{"formula": "Zr3V2GaSn3", "sg": "P63/mcm", "xc": "PBE", "cell parameter a [Å]": 8.474, "unit-cell edge length c [Å]": 5.646}
{"formula": "IrPtS2Te2", "sg": "Cm", "case": "-0.75% biaxial strain in the (001) plane", "xc": "PBE+D3(BJ)", "cell parameter a [Å]": 11.61, "b-axis lattice constant [Å]": 3.746, "unit-cell edge length c [Å]": 6.594, "ρ [g/cm³]": 9.860, "average nearest-neighbor distance [Å]": 2.495, "smallest first-neighbour distance of tellurium [Å]": 2.591}
{"formula": "Na4SeSO8", "sg": "F222", "case": "-3.6% uniaxial strain along [100]", "xc": "r2SCAN", "cell parameter a [Å]": 5.768, "b-axis lattice constant [Å]": 10.05, "unit-cell edge length c [Å]": 12.51, "ρ [g/cm³]": 3.030, "average nearest-neighbor distance [Å]": 1.778, "smallest first-neighbour distance of sodium [Å]": 2.293}
{"formula": "Sr2HfTiO6", "sg": "Pmm2", "case": "-1% uniaxial strain along [010]", "xc": "PBEsol", "cell parameter a [Å]": 4.019, "b-axis lattice constant [Å]": 7.853, "unit-cell edge length c [Å]": 4.073, "ρ [g/cm³]": 6.428, "average nearest-neighbor distance [Å]": 2.083, "smallest first-neighbour distance of oxygen [Å]": 1.833}
{"formula": "BaAl4", "sg": "I4/mmm", "case": "at 8 GPa", "xc": "r2SCAN", "cell parameter a [Å]": 4.366, "unit-cell edge length c [Å]": 10.99, "ρ [g/cm³]": 3.887, "average nearest-neighbor distance [Å]": 2.753, "smallest first-neighbour distance of barium [Å]": 3.347, "largest Ba–ligand distance in the first coordination shell [Å]": 3.510, "lab value": "BaAl4 (I4/mmm) at ambient pressure: density 3.54 g/cm³ (X-ray density); BaAl4 (body-centred tetragonal, I4/mmm) at ambient pressure: a = 4.54, c = 11.16 Å"}
{"formula": "V3Mn3Sn2", "sg": "Pm", "case": "-1% uniaxial strain along [010]", "xc": "PBEsol", "cell parameter a [Å]": 5.320, "b-axis lattice constant [Å]": 4.220, "unit-cell edge length c [Å]": 5.424, "ρ [g/cm³]": 8.255, "average nearest-neighbor distance [Å]": 2.420, "smallest first-neighbour distance of vanadium [Å]": 2.257}
{"formula": "MnZnAl4Te8", "sg": "C2", "case": "+1% biaxial strain in the (001) plane", "xc": "PBEsol", "cell parameter a [Å]": 13.60, "b-axis lattice constant [Å]": 5.949, "unit-cell edge length c [Å]": 11.67, "ρ [g/cm³]": 4.884, "average nearest-neighbor distance [Å]": 2.645, "smallest first-neighbour distance of manganese [Å]": 2.678}
{"formula": "NbMn7O12", "sg": "Cm", "xc": "PBE+U", "cell parameter a [Å]": 11.21, "b-axis lattice constant [Å]": 7.108, "unit-cell edge length c [Å]": 7.838, "lattice angle β of the conventional cell [°]": 133.6}
{"formula": "Cu6SnSb", "sg": "Pmm2", "case": "+3% uniaxial strain along [001]", "xc": "PBE", "cell parameter a [Å]": 4.284, "b-axis lattice constant [Å]": 5.537, "unit-cell edge length c [Å]": 5.068, "ρ [g/cm³]": 8.588, "average nearest-neighbor distance [Å]": 2.651, "smallest first-neighbour distance of copper [Å]": 2.610}
{"formula": "ordered Zr0.5Ti0.5O2", "sg": "P-4m2", "case": "at 4 GPa", "xc": "PBE", "cell parameter a [Å]": 3.497, "unit-cell edge length c [Å]": 5.195, "ρ [g/cm³]": 5.307, "average nearest-neighbor distance [Å]": 1.990, "smallest first-neighbour distance of oxygen [Å]": 1.961, "largest O–ligand distance in the first coordination shell [Å]": 2.019, "lab value": "Zr0.5Ti0.5O2 (orthorhombic, Pbcn) at ambient pressure: density 5.15 g/cm³ (theoretical density from unit cell)"}
{"formula": "LaYTe6", "sg": "Amm2", "case": "-1% biaxial strain in the (001) plane", "xc": "PBE+D3(BJ)", "cell parameter a [Å]": 4.286, "b-axis lattice constant [Å]": 4.284, "unit-cell edge length c [Å]": 25.81, "ρ [g/cm³]": 6.961, "average nearest-neighbor distance [Å]": 3.106, "smallest first-neighbour distance of tellurium [Å]": 3.030}
{"formula": "NaI", "sg": "Fm-3m", "xc": "r2SCAN", "cell parameter a [Å]": 6.468, "ρ [g/cm³]": 3.680, "average nearest-neighbor distance [Å]": 3.234, "lab value": "a = 6.47 Å (298 K), density 3.66 g/cm³"}
{"formula": "WMo6CrN8", "sg": "Pm", "case": "+2% biaxial strain in the (001) plane", "xc": "LDA", "cell parameter a [Å]": 4.945, "b-axis lattice constant [Å]": 2.855, "unit-cell edge length c [Å]": 11.05, "ρ [g/cm³]": 9.829, "average nearest-neighbor distance [Å]": 2.120, "smallest first-neighbour distance of nitrogen [Å]": 2.064}
{"formula": "Cd2SnZnO4", "sg": "Pm", "case": "-1.2% biaxial strain in the (001) plane", "xc": "r2SCAN+D3(BJ)", "cell parameter a [Å]": 5.742, "b-axis lattice constant [Å]": 3.379, "unit-cell edge length c [Å]": 6.011, "ρ [g/cm³]": 6.743, "average nearest-neighbor distance [Å]": 2.043, "smallest first-neighbour distance of zinc [Å]": 1.923}
{"formula": "ordered Sc0.75Al0.25N", "sg": "C2/m", "case": "-1.6% biaxial strain in the (001) plane", "xc": "PBEsol", "cell parameter a [Å]": 10.07, "b-axis lattice constant [Å]": 3.043, "unit-cell edge length c [Å]": 5.421, "ρ [g/cm³]": 4.411, "average nearest-neighbor distance [Å]": 2.129, "smallest first-neighbour distance of scandium [Å]": 2.156}
{"formula": "AgSb2Au", "sg": "Cmmm", "case": "at 3 GPa", "xc": "LDA", "cell parameter a [Å]": 3.054, "b-axis lattice constant [Å]": 5.535, "unit-cell edge length c [Å]": 9.854, "ρ [g/cm³]": 10.93, "average nearest-neighbor distance [Å]": 2.893, "smallest first-neighbour distance of gold [Å]": 2.888}
{"formula": "TiO2", "sg": "P3121", "xc": "r2SCAN", "cell parameter a [Å]": 5.720, "unit-cell edge length c [Å]": 6.285, "ρ [g/cm³]": 2.235, "average nearest-neighbor distance [Å]": 1.812, "minimum pair distance r_min around Ti sites [Å]": 1.812, "lab value": "TiO2 (tetragonal): density 4.26 g/cm³ (colourless tetragonal form)"}
{"formula": "Ru3IrCo3", "sg": "P3m1", "case": "-2% uniaxial strain along [0001]", "xc": "PBE", "cell parameter a [Å]": 2.685, "unit-cell edge length c [Å]": 28.44, "ρ [g/cm³]": 12.57, "average nearest-neighbor distance [Å]": 2.524, "smallest first-neighbour distance of ruthenium [Å]": 2.511, "largest Ru–ligand distance in the first coordination shell [Å]": 2.685}
{"formula": "C15 HfZn2", "sg": "Fd-3m", "xc": "PBEsol", "cell parameter a [Å]": 7.232, "ρ [g/cm³]": 10.86, "average nearest-neighbor distance [Å]": 2.704, "lab value": "a = 7.32 Å (diffraction)"}
{"formula": "HgGeSbBi", "sg": "R3m", "xc": "PBE", "cell parameter a [Å]": 4.599, "unit-cell edge length c [Å]": 23.12, "ρ [g/cm³]": 7.103, "average nearest-neighbor distance [Å]": 2.803}
{"formula": "LaYFe2O6", "sg": "Pmc21", "xc": "PBE+U", "cell parameter a [Å]": 7.832, "b-axis lattice constant [Å]": 5.442, "unit-cell edge length c [Å]": 5.650}
{"formula": "Cs2AuAsCl6", "sg": "Fm-3m", "xc": "PBEsol", "cell parameter a [Å]": 10.29, "ρ [g/cm³]": 4.571, "average nearest-neighbor distance [Å]": 2.746}
{"formula": "Ti4CrN5", "sg": "I4/m", "xc": "r2SCAN", "cell parameter a [Å]": 6.680, "unit-cell edge length c [Å]": 4.228, "ρ [g/cm³]": 5.519, "average nearest-neighbor distance [Å]": 2.093}
{"formula": "ordered YIn0.5Ga0.5O3", "sg": "P-6m2", "case": "at 8 GPa", "xc": "PBEsol", "cell parameter a [Å]": 3.536, "unit-cell edge length c [Å]": 11.61, "ρ [g/cm³]": 6.057, "average nearest-neighbor distance [Å]": 2.028, "smallest first-neighbour distance of yttrium [Å]": 2.240, "largest Y–ligand distance in the first coordination shell [Å]": 2.257}
{"formula": "ordered CuIn0.5Al0.5S2", "sg": "I-4", "case": "-2% biaxial strain in the (001) plane", "xc": "PBE", "cell parameter a [Å]": 5.345, "unit-cell edge length c [Å]": 11.17, "ρ [g/cm³]": 4.135, "average nearest-neighbor distance [Å]": 2.317, "smallest first-neighbour distance of copper [Å]": 2.313, "largest Cu–ligand distance in the first coordination shell [Å]": 2.322}
{"formula": "ordered Ge0.5Si2.5C", "sg": "R3m", "case": "+1% biaxial strain in the (0001) plane", "xc": "PBEsol", "cell parameter a [Å]": 3.332, "unit-cell edge length c [Å]": 36.26, "ρ [g/cm³]": 3.389, "average nearest-neighbor distance [Å]": 2.073, "smallest first-neighbour distance of carbon [Å]": 1.900, "largest C–ligand distance in the first coordination shell [Å]": 2.006}
{"formula": "NbMoN2", "sg": "P-6m2", "case": "at 2.5 GPa", "xc": "PBEsol", "cell parameter a [Å]": 2.885, "unit-cell edge length c [Å]": 5.661, "ρ [g/cm³]": 8.829, "average nearest-neighbor distance [Å]": 2.177, "smallest first-neighbour distance of niobium [Å]": 2.204, "largest Nb–ligand distance in the first coordination shell [Å]": 2.204}
{"formula": "ordered Hf0.25Zr0.75O2", "sg": "P-4m2", "case": "-2.4% uniaxial strain along [001]", "xc": "PBE", "cell parameter a [Å]": 3.618, "unit-cell edge length c [Å]": 10.26, "ρ [g/cm³]": 7.171, "average nearest-neighbor distance [Å]": 2.084, "smallest first-neighbour distance of hafnium [Å]": 2.084, "largest Hf–ligand distance in the first coordination shell [Å]": 2.084}
{"formula": "Hf2TiNb3N6", "sg": "P3m1", "case": "+1.5% uniaxial strain along [11-20]", "xc": "LDA", "cell parameter a [Å]": 3.092, "unit-cell edge length c [Å]": 15.03, "ρ [g/cm³]": 10.14, "average nearest-neighbor distance [Å]": 2.168, "smallest first-neighbour distance of niobium [Å]": 2.180, "largest Nb–ligand distance in the first coordination shell [Å]": 2.223}
{"formula": "wurtzite CdSe", "sg": "P63mc", "case": "-2.4% biaxial strain in the (0001) plane", "xc": "PBE", "cell parameter a [Å]": 4.282, "unit-cell edge length c [Å]": 7.307, "ρ [g/cm³]": 5.478, "average nearest-neighbor distance [Å]": 2.658, "smallest first-neighbour distance of cadmium [Å]": 2.658, "largest Cd–ligand distance in the first coordination shell [Å]": 2.678, "lab value": "unstrained CdSe (P63mc): a = 6.05 Å, density 5.66 g/cm³"}
{"formula": "ordered Sn0.125Si0.875C", "sg": "Cm", "case": "at 9 GPa", "xc": "r2SCAN", "cell parameter a [Å]": 21.01, "b-axis lattice constant [Å]": 3.095, "unit-cell edge length c [Å]": 5.370, "ρ [g/cm³]": 4.048, "average nearest-neighbor distance [Å]": 1.869, "smallest first-neighbour distance of tin [Å]": 2.038}
{"formula": "RhCo3Pt", "sg": "R3m", "case": "+0.8% biaxial strain in the (0001) plane", "xc": "PBEsol", "cell parameter a [Å]": 2.633, "unit-cell edge length c [Å]": 30.99, "ρ [g/cm³]": 12.72, "average nearest-neighbor distance [Å]": 2.492, "smallest first-neighbour distance of cobalt [Å]": 2.421, "largest Co–ligand distance in the first coordination shell [Å]": 2.633}